Computed values

Formula; Space group; Case; Theory; V/N [A^3/atom]; measured
tetragonal SnGe7C2; I-4m2, No. 119; (100) plane strained biaxially by +1%; r2SCAN meta-GGA; 19.4; -
KAuGe2; P4/mmm; -; SevenNet-0 (machine-learned potential); 40.5; -
orthorhombic Ga2InZn3Pd3Rh3; Cmm2, No. 35; -; PET-OMat-S (machine-learned potential); 14.8; -
tetragonal Au2NiSc3; P4/mmm, No. 123; -; PET-OMat-S (machine-learned potential); 18.4; -
rhombohedral Sn2LaNaO6; R3, No. 146; -; WC; 13.2; -
BaRhSbO6; P312; -; DFT (PBEsol); 15.3; -
rhombohedral Cu3K2RbAsP; R3m, No. 160; -; DFT (PBEsol); 23.7; -
rhombohedral Zn3CaS2Se2; R3m, No. 160; -; DFT-LDA; 22.4; -
tetragonal cobalt disilicide; I4/mcm, No. 140; under an applied pressure of 1.5 GPa; DFT (PBEsol); 11.7; CoSi2 (Fm-3m) at ambient pressure: volume 12.87 Å³/atom (diffraction)
rhombohedral RbHg4P2Bi; R-3m, No. 166; -; SOGGA; 27.5; -
triclinic Ga2CdS3Se; P1, No. 1; -; SOGGA; 22.6; -
trigonal AlGa2InSb4; P3m1, No. 156; -; r2SCAN meta-GGA; 30.5; -
trigonal PtHfSe3Te; P3m1, No. 156; -; DFT-LDA; 22.8; -
triclinic Zn3Pb3Te4Se2; P1, No. 1; -; r2SCAN+rVV10; 32.4; -
rock-salt CaTe; Fm-3m; -; optB88-vdW; 32.5; volume 31.93 Å³/atom (diffraction)
Mo3WO12; Cm; -; DFT (PBEsol); 14.0; -
tetragonal lithium indium sulfide; I4/mcm, No. 140; -; optB88-vdW; 21.4; LiInS2 (Pna21): volume 22.43 Å³/atom (diffraction)
hexagonal SiSn; P63mc, No. 186; -; r2SCAN+D3(BJ)+SOC; 26.8; -
monoclinic ScYSi2O7; C2, No. 5; -; PET-OMAD-S (machine-learned potential); 12.1; -
monoclinic Ga2In2P2SbAs; P2, No. 3; -; DFT (PBEsol); 25.4; -
orthorhombic Si5C3; Amm2, No. 38; under an applied pressure of 12 GPa; TM; 11.2; -
monoclinic NbTaMg4N6; Cm, No. 8; -; OFR2; 13.0; -
tetragonal zinc cyanamide; I-42d, No. 122; under an applied pressure of 4 GPa; r2SCAN+D4; 12.0; ZnCN2 (I-42d) at ambient pressure: volume 13.16 Å³/atom (293 K, diffraction)
tetragonal Cu5AgAl2; P4/mmm, No. 123; -; DFT (PBEsol); 12.7; -
triclinic Hf2Cl4IBr3; P1, No. 1; -; PET-OMat-S+D3(BJ) (machine-learned potential); 31.4; -
Lu2Sc2S4BrCl3; Fmm2; -; HSE06+D3; 25.9; -
monoclinic BiSb3Se6; Cm, No. 8; -; PET-OMAD-S+D3(BJ) (machine-learned potential); 25.8; -
cubic Ni4RhTa; F-43m, No. 216; (001) plane strained biaxially by -1.5%; r2SCAN+rVV10; 11.6; -
TaNb2Co6Ga3; Immm; -; r2SCAN meta-GGA; 13.0; -
trigonal AlInP2; P3m1, No. 156; -; HSE06 hybrid DFT; 22.9; -
chalcopyrite magnesium germanium phosphide; -; -; DFT (PBEsol); 21.9; -
trigonal Zn3CdS3Te; P3m1, No. 156; -; HSE06 hybrid DFT; 23.5; -